First-principles data

## CrAgS2 in R3m, moments aligned ferromagnetically
PBEsol results
largest on-site spin moment: 2.831 μ_B
expt.: CrAgS2 (R3m): ordered moment 2.66 μB (for Cr, at 1.5 K, by neutron diffraction, on a powder)

## Zn4Se3S in Pm-3m
PBE results
ρ: 5.888 g/cm³
mean nearest-neighbour (NN) spacing: 2.654 Å
lattice constant a: 5.309 Å
mean distance d_avg of the 6 nearest atoms from the Zn site: 2.654 Å

## TiVN2 in P-3m1
LDA results
elastic stiffness coefficient c12: 136.8 GPa
elastic stiffness coefficient c13: 247.4 GPa
elastic stiffness coefficient c33: 666.8 GPa
elastic stiffness coefficient c44: 227.8 GPa
Poisson's ratio (Voigt–Reuss–Hill average): 0.243
longitudinal wave velocity of the polycrystalline aggregate: 10.05 km/s

## ordered CrW0.5Mo0.5S4 in P3m1
PBE results
remark: doubtful: it includes the strain energy of another functional's geometry
E_form: -0.71 eV atom⁻¹

## cubic InN
PBE results
remark: without LO-TO splitting
highest Γ-point phonon frequency: 431 cm⁻¹
expt.: InN (F-43m): highest zone-centre phonon 457 cm⁻¹ (film, Raman scattering)

## Pb2ZrTiO6 in Amm2
vdW-DF-C09 results
effective mass of electrons: 0.30 mₑ

## MoP2 in C2/m, -2% uniaxial strain parallel to [010]
MACE-MPA-0 (machine-learned potential) results
mean atomic volume: 14.7 Å^3/atom

## MoW2HfN4 in P-3m1, +3% biaxial strain in (10-10), no Poisson relaxation
PBE results
DOS within ~0.2 eV of E_F: 0.392 states/eV per atom
energy difference ΔE with respect to the unstrained lattice: 45.30 meV/atom
avg. in-plane stress (+ = tension): 21.50 GPa

## Mg2SnSiN4 in I-4, +3% biaxial strain in the (100) plane, other dimensions held
LDA results
calculated energy gap: 1.95 eV

## ordered NaMnP0.25As0.75 in P4mm, (100) plane strained biaxially by +0.8%
LDA results
magnetization M: 0.00 μB per atom

## MgGeO3 in P4mm, at 1.5 GPa
revPBE+D3(BJ) results
mean atomic volume: 11.2 Å^3/atom
expt.: MgGeO3 (C2/c) at ambient pressure: volume 10.88 Å³/atom (293 K, diffraction)

## Ca2NCl in R-3m
r2SCAN results
one-third of the trace of the high-frequency dielectric tensor: 4.306